InVO4 (space group I41/a), on the lattice of LuVO4; PBE0; theoretical direct gap Eg,dir 3.971 eV
Zr2Mo5CrN8 (space group P2/m), at 3 GPa; GGA-PBEsol; electronic density of states near the Fermi level (within about 0.4 eV) 0.445 states/eV per atom
silicon(IV) oxide (space group C2/c), +1.6% biaxial strain in the (010) plane; HSE; theoretical direct gap Eg,dir 7.219 eV; vs lab value: unstrained SiO2 (P42/mnm): optical gap = 8.75 eV (single crystal, 290 K, optical absorption threshold)
Zn2GaSi (space group Fm-3m); MACE-MPA-0 (machine-learned potential); V/N 16.8 Å^3/atom
HfTi6C7 (space group R-3m), -4.5% biaxial strain in the (0001) plane; GGA-PBE; V/N 9.9 Å^3/atom
Ba2TiSnO6 (space group Fm-3m), +2.4% biaxial strain in the (001) plane, other dimensions held; GGA-PBEsol; lowest Γ-point phonon frequency excluding acoustic modes (imaginary reported as negative) 104.3 1/cm; mean clamped-ion dielectric constant 5.428; polarization-averaged long-wavelength refractive index 2.330; double refraction (ne − no) 0.001
Cd3Mn2Te5 (space group R-3m), +2.25% uniaxial strain along [11-20]; GGA-PBEsol (remark: not the ground state); c-axis length 50.65 angstrom; crystallographic density Dx 7.071 g/cm³; mean nearest-neighbour distance 2.876 angstrom; minimum first-shell distance around Cd 2.921 angstrom; largest Cd–ligand distance in the first coordination shell 3.113 angstrom; mean transverse strain ε_trans -0.632 %
Zr3V2MnB6 (space group Immm); GGA-PBE; V/N 11.9 Å^3/atom
La5ScO9 (space group Cm); r²SCAN; crystallographic density Dx 6.130 g/cm³; mean nearest-neighbour distance 2.266 angstrom; a-axis length 13.58 angstrom; cell parameter along the b axis 3.970 angstrom; c-axis length 9.276 angstrom; angle β between the conventional lattice vectors a and c 106.9 deg
tungstia (space group Pm-3m), +1% biaxial strain in the (001) plane; GGA-PBE; energy relative to the unstrained structure 5.472 meV per atom; direction-averaged in-plane stress σip (positive for tension) 6.190 GPa
Pb3C2Ge (space group Cmc2_1), at 2 GPa; GGA-PBEsol; electronic density of states near the Fermi level (within about 0.4 eV) 0.351 states/eV per atom
Fe2CoPd (space group Cmmm); TPSS; theoretical E_gap 0.00 eV
6H-SiC (space group P63mc); GFN1-xTB (tight binding); V/N 11.3 Å^3/atom; vs lab value: volume = 10.36 Å³/atom (6-layer polytype, diffraction)
HfNbN2 (space group P-6m2); DFT-LDA; electronic density of states near the Fermi level (within about 0.2 eV) 0.338 states/eV per atom; ⟨vF⟩ 4.702 10⁵ m/s
SrCeCuO4 (space group I4mm), at 10 GPa; GGA-PBE; volume change -7.064 %
NaAgO2 (space group C2/m), +1.5% shear strain between [010] and [100]; vdW-DF-C09; theoretical direct gap Eg,dir 0.864 eV
TiV2WN4 (space group Pmm2); GGA-PBE; V/N 9.3 Å^3/atom
ordered RuGe0.25Si0.75 (space group R3), -4.5% biaxial strain in the (0001) plane; PW91; theoretical E_gap 0.00 eV
ThBiSe (space group P4/nmm), on the lattice of ThSbSe; SevenNet-l3i5 (machine-learned potential) (remark: without LO-TO splitting); highest-frequency Γ mode without LO–TO splitting 162 1/cm
PTaO4 (space group Cmcm); r2SCAN+D3(BJ)-ATM; lowest Γ-point phonon frequency excluding acoustic modes (imaginary reported as negative) -206.2 1/cm
B3N2As (space group Imm2); GGA-PBE; a-axis length 2.860 angstrom; cell parameter along the b axis 8.619 angstrom; c-axis length 4.046 angstrom; crystallographic density Dx 4.508 g/cm³; mean nearest-neighbour distance 1.668 angstrom
ordered Ga0.6Al0.4P0.2As0.8 (space group R3m), +2% uniaxial strain along [0001]; MACE-MPA-0+D3(BJ) (machine-learned potential); energy relative to the unstrained structure 3.473 meV per atom; uniaxial normal stress (compression negative) 2.492 GPa
Sc2In3GaN6 (space group Cm); GGA-PBE; V/N 12.1 Å^3/atom
Ru3SnC (space group Pm-3m); optB86b-vdW; ΔEf 0.04 eV atom⁻¹
PbCl2-type strontium difluoride; DFT-LDA; theoretical E_gap 6.60 eV
Si8C7Ge (space group Pm), +2.25% uniaxial strain along [001]; GGA-PBE; largest C–ligand distance in the first coordination shell 2.030 angstrom; mean transverse strain ε_trans -0.420 %
ordered In0.75Al0.25N (space group Cm), +1.5% biaxial strain in the (001) plane; r²SCAN; conduction-band effective mass 0.10 mₑ
CsCl-type MnHg (space group Pm-3m); GGA-PBE; crystallographic density Dx 11.71 g/cm³; mean nearest-neighbour distance 2.866 angstrom; a-axis length 3.309 angstrom; ⟨dNN⟩ (Hg site, 8-fold coordination) 2.866 angstrom; vs lab value: a = 3.325 Å (diffraction)
SrCaHfAlO6 (space group F-43m), -4.5% biaxial strain in the (001) plane; MACE-MPA-0 (machine-learned potential); V/N 11.7 Å^3/atom
cubic monostrontium ruthenate; r²SCAN (remark: not the ground state); magnetic moment 0.45 μ_B/atom; vs lab value: SrRuO3 (orthorhombic distorted perovskite (GdFeO3 type), Pnma): saturation moment per atom = 0.28 μB (high-field magnetization)
CoPd2Si6 (space group P-3m1); PET-OMat-S (machine-learned potential); isotropic shear modulus μ (Hill approximation) 38.89 GPa; E_VRH 106.4 GPa; second-order elastic constant C11 197.4 GPa; second-order elastic constant C12 105.8 GPa; second-order elastic constant C13 109.7 GPa; second-order elastic constant C33 168.3 GPa
IrNi2Si6 (space group Immm), on the lattice of CoNi2Si6; optB86b-vdW; electronic density of states near the Fermi level (within about 0.2 eV) 0.147 states/eV per atom